Q: What does PBE0 give for Ba4Ge3S9Cl2 in P63?
A: The ΔHf is -1.55 eV per atom.

Task: estimate the MS2 result for CuMg2 in Fddd.
Answer: ΔHf -0.08 eV per atom
As measured, it has a formation enthalpy of -28.8 kJ/mol (298 K).

Task: estimate the r2SCANh result for tetraindium tritelluride in Pnnm.
Answer: ΔHf -0.43 eV per atom
As measured, it has a formation enthalpy of -0.3487 eV/atom (powder, 298.15 K, bomb calorimetry of the reaction with Te to InTe).

Task: estimate the PBE0 result for AlB2-type niobium diboride in P6/mmm.
Answer: ΔHf -0.81 eV per atom
In the lab, it shows a formation enthalpy of -198 kJ/mol, or -0.683 eV/atom (298 K, calorimetry).

Q: What does BLYP give for HfAu2 in I4/mmm?
A: The ΔHf is -0.56 eV per atom.

Q: What does PET-OMat (a learned potential that was trained on PBE), at its own relaxed structure and not DFT's give for cobalt disulfide in Pa-3?
A: The ΔHf is -0.34 eV per atom.
In experiments on CoS2 (Pa-3), the formation enthalpy is -153.2 kJ/mol (298 K).

Task: estimate the BEEF-vdW, with its ensemble's spread result for rhodochrosite (MnCO3) in R-3c.
Answer: ΔHf -1.52 eV per atom
In the lab, it shows a formation enthalpy of -211 kcal/mol (298 K).

Task: estimate the vdW-DF2 result for orthorhombic potassium sulfate.
Answer: ΔHf -1.95 eV per atom
Experiment gives it a formation enthalpy of -1433 kJ/mol, or -2.122 eV/atom (arcanite, orthorhombic, 298 K).